DFT results

According to DFT-PBEsol, ordered Sc0.5In0.5N [R-3m, #166] (-1% biaxial strain in the (0001) plane) has a volume of 11.7 Å3/atom.
At the vdW-DF-C09 level, W2S3Se [P3m1] shows a volume of 18.1 Å3/atom.
At the PET-OMat-S (machine-learned potential) level, ordered Si2.5Ge0.5Sb4 [Pm, #6] shows a volume of 33.1 Å3/atom.
At the DFT-PBEsol level, ordered PdIn0.5Al1.5 [Fmm2, #42] shows a volume of 16.9 Å3/atom.
At the DFT-PBEsol level, Ni4AgCuSn2 [R-3m] (+2.25% uniaxial strain along [0001]) shows a volume of 13.6 Å3/atom.
At the PET-OMAD-S (machine-learned potential) level, NbRu3TaTi [Amm2, #38] (-2.4% biaxial strain in the (010) plane) shows a volume of 14.7 Å3/atom.
At the DFT-PBE level, ordered InP0.25As0.5Sb0.25 [Amm2, #38] shows a volume of 30.5 Å3/atom.
According to DFT-PBEsol, cubic perovskite caesium tin bromide (+0.8% biaxial strain in the (001) plane) has a volume of 39.2 Å3/atom.
According to PBE+D3, ordered InP0.5As0.5 [R3m, #160] has a volume of 27.5 Å3/atom.
At the MACE-MPA-0 (machine-learned potential) level, O8ScTa2Y [P2, #3] (+1.6% uniaxial strain along [010]) shows a volume of 12.7 Å3/atom.
According to DFT (LDA), Ba2O6PbSn [Fm-3m, #225] has a volume of 14.4 Å3/atom.
At the DFT-PBEsol level, ordered CoTiSi0.5Ge0.5 [P-6m2, #187] shows a volume of 13.2 Å3/atom.
At the DFT-PBEsol level, C2N3Nb3Zr2 [R3m, #160] (at 6 GPa) shows a volume of 11.0 Å3/atom.
At the Stillinger-Weber (force field) level, Cd4Hg2SSe5 [P3m1, #156] (+0.5% uniaxial strain along [0001]) shows a volume of 27.4 Å3/atom.
According to optB88-vdW, CaCd2 [P6/mmm] has a volume of 26.4 Å3/atom.
According to DFT (LDA), ordered ZnS0.5Se0.5 [Cm, #8] has a volume of 20.2 Å3/atom.
At the DFT-PBEsol level, AlIn4N8Y3 [C222, #21] shows a volume of 12.8 Å3/atom.
At the DFT-r2SCAN level, MgAg5Cd4 [P4/mmm] shows a volume of 18.6 Å3/atom.
According to DFT-PBEsol, Ag3Cu5O4 [Cm, #8] (+3% biaxial strain in the (001) plane) has a volume of 14.2 Å3/atom.
According to Buckingham (force field), anatase titanium(IV) oxide (-2.4% biaxial strain in the (001) plane) has a volume of 11.1 Å3/atom. Experimentally, unstrained TiO2 (I41/amd) has a volume of 11.36 Å³/atom (diffraction).
According to SevenNet-0 (machine-learned potential), AlN2Y [P4/mmm, #123] has a volume of 12.2 Å3/atom.
At the DFT-PBEsol level, RuAs4 [P-1] shows a volume of 18.7 Å3/atom.
According to DFT-r2SCAN, ordered Hf0.25Ti0.75O2 [P-4m2, #115] has a volume of 10.1 Å3/atom.
According to PET-OMAD-S (machine-learned potential), epsilon-titanium(II) hydride (-1.6% biaxial strain in the (001) plane) has a volume of 7.0 Å3/atom. Experiment gives unstrained TiH2 (I4/mmm) a volume of 7.25 Å³/atom (diffraction).
At the rSCAN level, rock-salt stannous telluride shows a volume of 32.4 Å3/atom. Experimentally, SnTe (Fm-3m) has a volume of 31.45 Å³/atom (diffraction).
According to SevenNet-0 (machine-learned potential), CdInO4Sc [R3m, #160] (at 7.5 GPa) has a volume of 13.5 Å3/atom.
At the DFT-PBE level, ordered MnSe0.5Te0.5 [P-6m2, #187] (-1.2% biaxial strain in the (0001) plane) shows a volume of 20.8 Å3/atom.
At the SevenNet-l3i5 (machine-learned potential) level, palladium monoselenide [P63mc, #186] (remark: doubtful: it relaxed to a cell whose proportions differ from the given one's by over 8%) shows a volume of 23.0 Å3/atom. Experiment gives PdSe (P42/mbc) a volume of 19.50 Å³/atom (153 K, diffraction).
At the DFT-PBEsol level, Mo4Si10V [I4/mmm, #139] (+0.8% uniaxial strain along [001]) shows a volume of 13.2 Å3/atom.
According to PET-MAD-S 1.6 (machine-learned potential), cubic spinel trigermanium tetranitride has a volume of 9.9 Å3/atom.
At the MACE-MPA-0 (machine-learned potential) level, GeSn2Te3 [P-3m1, #164] shows a volume of 30.7 Å3/atom.
At the PET-MAD-S 1.6 (machine-learned potential) level, rutile germanium(IV) oxide [P42/mnm, #136] shows a volume of 9.3 Å3/atom. When it is measured, the volume is 9.20 Å³/atom (diffraction).